Simulation summary

Within RPBE, a sheet of PbSiCTe in R3m (1 layer) (remark: doubtful) is found to have an ionization potential of 4.31 eV.
In2AlN3(100) surface in Cmc21, orthorhombic (5.1 Å thick layer) was studied in HSE06@PBE, where its electron affinity equals 4.29 eV.
Within PET-MAD-S 1.6 (machine-learned potential), Zn2As3I in C2/c, monoclinic is found to have a volume of 23.7 Å³/atom.
Within PBE, the (11-20) surface of nickeline (NiAs) in P63/mmc (5.5 Å film) is found to have a surface energy of 1.00 J/m2.
Within HSEsol, a neutral Se monovacancy (site 1 of 5) in a sheet of Sn3SSe5 (27-atom simulation cell) (remark: doubtful) is found to have an ionization potential of 5.85 eV.
S-site As (next to 1 Cu and 3 Ga) in copper gallium sulfide in Pmn21, orthorhombic (substituted fraction x = 1/16) was studied in r²SCAN+D4 (remark: doubtful), where its density of states within about 0.4 eV of the Fermi level equals 0.120 states/eV per atom.
Within PBE, cinnabar-type mercury telluride(10-10) surface (6.8 Å thick layer) is found to have an ionization potential of 4.80 eV. In the lab, HgTe (F-43m) shows an ionisation energy of 5.5 eV (photoelectric threshold).
Within PBEsol, RbAuI3(100) surface in C2/m, monoclinic (5.9 Å thick layer) is found to have a computed band gap of 0.66 eV. Experimentally, bulk RbAuI3 (distorted double perovskite, monoclinic, C2/m) has a band gap of 1.11 eV (powder absorption spectroscopy).